{"formula": "ordered Mg₀.₂₅Cd₀.₇₅Se", "sg": "No. 156", "case": "neutral Cd vacancy (site 2 of 3), supercell size: 32 atoms, reference: pure elements", "xc": "LAK", "remark": "doubtful: it includes the strain energy of another functional's geometry", "ΔEf [eV]": 3.9}
{"formula": "ordered Cd₀.₅Zn₀.₅Se₀.₅Te₀.₅", "sg": "No. 160", "xc": "HSE06", "a-axis length [Å]": 4.323, "unit-cell parameter c [Å]": 21.52}
{"formula": "BaZrO₃", "sg": "No. 140", "case": "Te on the Zr site, 1-in-8 replacement", "xc": "HSE06", "remark": "doubtful", "substitution energy [eV]": 9.1}
{"formula": "HgTl", "case": "film, in (110) orientation,, roughly 11 Å in thickness, outermost Hg sites occupied by Zn", "xc": "HSE06", "N(E) within ~0.2 eV of EF [states/eV per atom]": 0.398}
{"formula": "Au5Ag4Ge", "sg": "P4/mmm", "case": "(101) surface, 11.4 Å film", "xc": "r2SCAN", "surface energy per unit area [J/m2]": 0.9}
{"formula": "ordered Sr₀.₅Ca₀.₅UO₄", "sg": "No. 10", "xc": "HSE06", "remark": "doubtful", "CBM effective mass [m_e]": 3.19}
{"formula": "Cd2SeTe", "sg": "I-42d", "xc": "TASK", "hole eff. mass (directional harmonic avg.) [m_e]": 0.349}
{"formula": "ordered Ba₀.₈Sr₀.₂Zn", "sg": "No. 123", "case": "(110) surface plane, 11.2-Å-thick slab", "xc": "r²SCAN+SOC", "electron work function [eV]": 2.5}
{"formula": "Bi4Si3O12", "sg": "I-43d", "case": "W substituting for Bi, 1 in 8", "xc": "HISS", "remark": "doubtful", "calculated largest energy gap near the Fermi level [eV]": 3.559, "measured": "undoped Bi4Si3O12 (I-43d): optical gap 4.35 eV (single crystal, transmission cut-off wavelength)"}
{"formula": "LaSc₅Al₄", "sg": "No. 123", "case": "(101) surface plane, 13.2-Å-thick slab", "xc": "r²SCAN+SOC", "electron work function [eV]": 3.6}
{"formula": "Ba₂Sr₂Ca₃", "sg": "No. 166", "case": "Hf on the Ca site (next to 3 Ba, 1 Ca and 4 Sr), 1-in-12 replacement", "xc": "HSE06", "N(E) within ~0.4 eV of EF [states/eV per atom]": 1.191}
{"formula": "VPt3", "sg": "Pm-3m", "case": "Ag substituting for Pt, 1 in 24", "xc": "PBEsol", "substitution energy [eV]": 1.1}
{"formula": "La2FeAlC", "sg": "P4/mmm", "xc": "HSE06", "calculated band-gap energy [eV]": 0.0}
{"formula": "Li₃NbO₄", "sg": "No. 31", "case": "(110) surface plane, 8.5-Å-thick slab", "xc": "HISS", "calculated minimum direct band gap [eV]": 7.430}
{"formula": "Ca₂PF", "sg": "No. 59", "xc": "optB88-vdW", "formation energy per atom [eV/atom]": -2.4}
{"formula": "ordered ZnSi₀.₅Ge₀.₅P₂", "sg": "No. 82", "xc": "TASK", "calculated largest energy gap near the Fermi level [eV]": 1.697, "calculated HOMO-LUMO energy gap ΔEHL [eV]": 1.697}